Within BEEF-vdW, YIr3AlB (yttrium iridium aluminum boride) (P6_3/mmc) is found to have a heat of formation of -0.56 eV per atom. Ti2V2C3 (titanium vanadium carbide) (C2/m) was studied in HISS, where its D(E) averaged from about 0.2 eV below to about 0.2 eV above EF equals 0.270 states/eV per atom. The (110) surface of Hf5Rh4Cu (P4/mmm) (4.6 Å film) was studied in r2SCAN, where its specific surface energy equals 1.66 J m⁻². A neutral vacancy on the Pd sublattice (V_Pd) (next to 2 Au, 8 Pd and 2 Sn) in Pd8AuSn2 intermetallic (Immm) (33-atom host supercell) was studied in r2SCAN, where its average displacement of first-nearest-neighbor atoms away from the defect site equals -0.035 angstrom and its max. displacement of host atoms equals 0.077 angstrom. The (10-10) surface plane of WRu5 intermetallic (P-62m) (film thickness 12.2 Å) was studied in PBEsol, where its D(E) averaged from about 0.2 eV below to about 0.2 eV above EF equals 1.110 states/eV per atom. Within r2SCAN, C38-type manganese aluminum germanide is found to have a V/N of 14.8 Å^3/atom. As measured, it has a volume of 15.15 Å³/atom (diffraction). A neutral vacancy on the Ti sublattice (V_Ti) in ScTi3 intermetallic (P6_3/mmc) (24-atom host supercell) was studied in r2SCAN, where its D(E) averaged from about 0.4 eV below to about 0.4 eV above EF equals 1.238 states/eV per atom. An As substitutional on Se (As_Se) (next to 1 Li and 3 Zn) in LiTlZnSe2 (lithium thallium zinc selenide) (P3m1) (1/12 substitution) was studied in r2SCAN, where its computed E_LUMO − E_HOMO equals 0.000 eV. Within PBEsol, a neutral vacancy on the S sublattice (V_S) in C2 In1 S1 Zr4 (P-6m2) (pure-element reservoirs, 32-atom supercell) is found to have an E_f of 4.38 eV. Hg substituting for In (next to 4 As) in In2Al5P2As5 (Cm) (1 in 6) was studied in optB88-vdW (remark: doubtful: it includes the strain energy of another functional's geometry), where its ΔE_sub equals 1.21 eV. The (010) surface plane of MgCu2SnSe4 (magnesium copper tin selenide) (Pmn2_1) (film thickness 14.0 Å) was studied in HISS+SOC (remark: doubtful: the k-points may have missed a band edge, or a crossing of bands), where its electron affinity (EA) equals 5.45 eV. A S substitutional on Se (S_Se) in ordered BeSe0.5Te0.5 (I-42d) (1/16 substitution) was studied in r2SCAN, where its computed widest gap in the density of states around EF equals 2.604 eV and its computed E_LUMO − E_HOMO equals 2.604 eV. Within HSE06, the (001) surface of ZnGeO3 (Pnma) (10.0 Å film) is found to have a computed lowest direct band-gap energy E_dir of 3.299 eV. Within PBEsol+DMFT, neutral Ge on the Al site (Ge_Al) (next to 6 Al and 8 Co) in Co4Al3Ge (cobalt aluminum germanide) (Pmmm) (32-atom host supercell) is found to have a maximum dynamically screened moment of a d shell in the paramagnetic state of 0.311 Bohr magnetons and a largest instantaneous d-shell magnetic moment of 1.346 Bohr magnetons. LaPdIn (P-62m) was studied in PBEsol, where its V/N equals 23.3 Å^3/atom. Within r2SCAN, the (10-10) surface plane of Au5CuSn6 intermetallic (P-31m) (film thickness 19.3 Å) is found to have a WF of 4.53 eV. The (010) surface plane of Y2Al intermetallic (Pnma) (film thickness 10.1 Å) was studied in PBEsol, where its WF equals 3.56 eV. K3 Nb1 O2 S1 Se1 (Cm) was studied in HSE06, where its heat of formation equals -1.83 eV per atom. Within B1WC, Ga6N5P (R3) is found to have a median optical transition energy of 7.652 eV. Within PBEsol, the (110) surface plane of Ta5Mo4Pt intermetallic (P4/mmm) (film thickness 6.8 Å) is found to have a specific surface energy of 2.85 J m⁻². Within HSE12, the (110) surface plane of Pd2NiAu intermetallic (P4/mmm) (film thickness 3.9 Å) (remark: doubtful: the cells may be in different spin or electronic states, so their differences needn't come from the stated change) is found to have a WF of 5.08 eV. Cu1 Na1 O16 P6 (C2/m) was studied in r2SCAN (remark: doubtful: the cell and its end members may not have kept one structure), where its mixing energy relative to NaP3O8 and CuP3O8 in the C2/m structure equals 14.00 meV atom⁻¹. Within HISS, a Sc substitutional on Ta (Sc_Ta) (site 2 of 2) in TaIr intermetallic (Pmma) (1/12 substitution) is found to have a D(E) averaged from about 0.4 eV below to about 0.4 eV above EF of 0.543 states/eV per atom. Within PET-MAD-S 1.6 (machine-learned potential), F1 La2 N1 Se1 (C2/m) is found to have an isotropic shear modulus μ (Hill approximation) of 28.51 GPa, a VRH Young's modulus of 74.19 GPa, a νH of 0.301, a polycrystalline longitudinal sound velocity of 4.143 km/s, a transverse wave speed cT in a polycrystalline solid of 2.210 km/s and a Debye characteristic temperature from elastic data of 261.6 K. Mg2IrZn2 intermetallic (C2/c) was studied in HSEsol, where its D(E) averaged from about 0.4 eV below to about 0.4 eV above EF equals 0.279 states/eV per atom. ZrNb3C3 (zirconium niobium carbide) (R3m) was studied in r2SCAN, where its cell parameter a equals 3.178 angstrom and its c-axis lattice parameter equals 31.23 angstrom. Within r2SCAN, a neutral vacancy on the Cd sublattice (V_Cd) (site 2 of 2) in Cd3 S2 Se1 (Immm) (30-atom host supercell) is found to have an average displacement of first-nearest-neighbor atoms away from the defect site of 0.130 angstrom and a max. displacement of host atoms of 0.160 angstrom. Within TM, the In2 S2 Se1(001) surface (C2/c) (film thickness 8.9 Å) is found to have a computed Eg of 1.90 eV. Within PBEsol, a neutral vacancy on the Se sublattice (V_Se) (next to 2 Al and 1 Ga) in a sheet of GaAlSe3 (gallium aluminum selenide) (60-atom host supercell) (remark: doubtful) is found to have a valence band maximum below the vacuum level of 5.69 eV. Within HSE12s, the (10-10) surface plane of ZrRuAl intermetallic (P-62m) (film thickness 14.7 Å) is found to have a computed Eg of 0.00 eV. Within PBEsol, a Pb substitutional on In (Pb_In) in Ga1 In1 S1 Se1 (P2/m) (1/8 substitution) is found to have a ΔE_sub of 1.00 eV. The (001) surface of Mg8AuAl2 (Immm) (7.1 Å film) was studied in r2SCAN+rVV10 (remark: doubtful: it includes the strain energy of another functional's geometry), where its specific surface energy equals 0.93 J m⁻².